formula; symmetry; method; heat of formation [eV atom⁻¹]; experiment
C14N4Cl4F6; P-1, #2; r2SCAN+rVV10; -0.47; -
Mn5Mo2WB2; P4/mbm, #127; r2SCAN; -0.05; -
U2NaCs3S6; C2/m, #12; r2SCAN+rVV10; -1.72; -
MnCo2Al4; R-3m; r2SCAN; -0.41; -
YbZr(PO4)2; C2; r2SCAN; -3.00; -
CeCaTl2S4; P2/m, #10; r2SCAN+rVV10; -1.55; -
C8H6Br4; P-1; r2SCAN+rVV10; 0.01; -
Pd2MnV; P4/mmm, #123; r2SCAN; -0.40; -
WNi6Cu; P4/mmm; r2SCAN; -0.03; -
CuIr2B2; I4/mmm, #139; r2SCAN; -0.20; -
Ga2HgTeSe3; P1, #1; r2SCAN+rVV10; -0.53; -
AgRbBrCl; Cmcm, #63; r2SCAN+rVV10; -1.34; -
NbTa3; Fm-3m, #225; r2SCAN; 0.00; -
MnNaGe2Cl8; P-1, #2; r2SCAN+U+rVV10; -1.18; -
AlY5S4; I4/m, #87; r2SCAN; -1.88; -
AlCoKCl6; C2, #5; r2SCAN+U+rVV10; -1.64; -
InBi (indium bismuthide); Fm-3m, #225; r2SCAN+rVV10; 0.02; -
In2CuLa; I4/mmm, #139; r2SCAN; -0.44; -
Ag8Ca3Sr; R3m, #160; r2SCAN; -0.23; -
half-Heusler RhZrSb; -; r2SCAN; -1.14; -
BaAgScSe3; P21/m; r2SCAN+rVV10; -1.69; -
Pu3Cl7F; Cm, #8; r2SCAN+rVV10; -2.55; -
MnCa3I8; R-3m, #166; r2SCAN+U+rVV10; -1.59; -
USr2K3Se6; C2/m, #12; r2SCAN+rVV10; -1.82; -
Cu12Sr; I4/mmm, #139; r2SCAN; 0.01; -
ZrMg3; P4/mmm, #123; r2SCAN; 0.00; -
CdBr2·2H2O; C2/m, #12; r2SCAN+rVV10; -1.04; -
Pb6BP5O20; P-4, #81; r2SCAN; -2.15; -
Zn2EuSb2; P-3m1, #164; r2SCAN+rVV10; -0.59; -
Li2CuO2; C2/m; r2SCAN; -1.52; Li2CuO2 (Immm): formation enthalpy -778.2 kJ/mol (powder, 298 K, oxide melt drop solution calorimetry)
YbK3Si2O7; P63/mcm, #193; r2SCAN; -2.86; -
PuPdS2; P21/c, #14; r2SCAN; -1.42; -